Simulation summary

r2SCAN gives Al1 Au2 Ru2 Ti2 (I4/mmm) a theoretical band-gap energy of 0.00 eV.
r²SCAN+U+rVV10 predicts that the (0001) face of I14 Mn7 Pt2 (P3̄) has a specific surface energy of 0.11 J/m².
HSE06 gives In1 La3 Se6 (P2₁2₁2) a theoretical direct gap E_g^dir of 1.42 eV.
HSE06 with spin-orbit coupling gives Be2 Cu1 Ga1 Hg2 Te6 (P222₁) a theoretical band-gap energy of 1.21 eV.
HSE06 predicts that ReSbSiO8 (C2221) has a theoretical direct gap E_g^dir of 4.04 eV and a theoretical band-gap energy (incl. SOC) of 4.04 eV.
r2SCAN gives an Oᵢ center in Ge1 Os3 Ti2 (P3̄m1) an O binding energy (one added atom) of 0.44 eV, a relaxation volume of one O interstitial of 9.9 Å^3 and a change in total magnetization of the cell upon insertion of one O atom of 0.00 μ_B.
r²SCAN+U gives O6 Ta2 V1 (P4₂/mnm) a G-modulus of 93 GPa and an elastic modulus (E) of 243 GPa.
r2SCAN gives the (210) face of Co1 Pa1 Si1 (Pnma) (spin-paired calculation) a specific surface energy of 1.59 J/m².
r2SCAN gives Al1 Fe2 Ge1 (Fm3̄m) a largest atomic magnetic moment of 1.17 μ_B, a saturation magnetisation μ_0M_s of 0.00 T, an abs((N_↑ − N_↓)/(N_↑ + N_↓)) at E_F of 0.00 % and an energy of the lowest non-ferromagnetic order relative to the ferromagnetic state of -18 meV per magnetic atom.
HSE06 predicts that Bi1 Cl2 Cu1 F2 (C2/c) has a theoretical direct gap E_g^dir of 3.42 eV and a theoretical band-gap energy (incl. SOC) of 2.62 eV.
G₀W₀@r²SCAN (with r²SCAN's spin-orbit coupling added) gives Al2 As2 Ga1 Li1 Se2 (P4̄m2) a minimum vertical band gap from one-shot GW with spin-orbit coupling of 2.82 eV and a theoretical energy of the minimum direct gap above E_g in G₀W₀ with SO coupling of 0.00 eV.
r2SCAN predicts that a V(O)⁰ center in Ag1 Cu1 O2 (R3̄m) (O-rich chemical potentials) has a formation energy E_f of 1.75 eV.
HSE06 gives Ba1 Mo6 O12 (I4/m) a magnetization M of 0.00 μB/atom.
r2SCAN predicts that the (0001) surface of Si33C31 (P3m1) has a specific surface energy of 0.39 J/m².
r²SCANh predicts that silver sulfide bromide (Cm) (spin-paired calculation) has an atomic volume of 22.3 A^3/atom.
r²SCAN+rVV10 predicts that H1 Na1 S4 (P1̄) has an atomic volume of 20.7 A^3/atom.
r²SCAN+rVV10 predicts that the (110) face of Cd1 Rh8 Sb8 Zn7 (Fm3̄m) has a specific surface energy of 1.17 J/m².
r2SCAN predicts that N2 O1 Zn2 Zr1 (P6₃mc) has a formation energy of -1.24 eV/atom.
PBEsol ΔSCF, scaled to measurement gives Cs2 H6 Lu1 Rb1 (Fm3̄m) a predicted lowest Ce³⁺ 4f → 5d excitation energy of 2.23 eV.
r²SCAN+rVV10 gives clathrate-I Ge₁₅P₈Te₄ a magnetization M of 0.00 μB/atom.
r2SCAN gives Nb1 Pd3 Te1 (Amm2) a compression modulus of 49 GPa.
r2SCAN predicts that Ba1 Bi1 Cs1 O6 Te1 (F4̄3m) has a density ρ of 7.38 g/cc, an E_hull (compound itself excluded from the hull) of 57 meV atom⁻¹ and an E_coh per atom of 4.18 eV/atom.
r2SCAN predicts that Li1 Pt3 Si6 (Immm) has a density ρ of 8.37 g/cc, an E_hull (compound itself excluded from the hull) of 183 meV atom⁻¹, an E_coh per atom of 5.02 eV/atom and a D(E_F) of 0.37 per eV per atom.
r²SCAN+rVV10 predicts that Cl1 F2 In1 (C222₁) has a formation energy of -2.36 eV/atom.